ZrPdSb (Pnma): theory against experiment

### Volume
| source | value | notes |
|---|---|---|
| PBE | 19.97 Å³/atom | calculated |
| MS-PBEl | 19.51 Å³/atom | calculated |
| r2SCAN | 19.71 Å³/atom | calculated |
| PET-OMat-S (machine-learned potential) | 19.96 Å³/atom | calculated |
| PET-OMAD-S (machine-learned potential) | 19.21 Å³/atom | calculated |
| r2SCAN+rVV10 | 19.5 Å³/atom | calculated |
| PBEsol | 19.2 Å³/atom | calculated |
| HSE06 | 19.49 Å³/atom | calculated |
| measured | 19.17 Å³/atom | diffraction |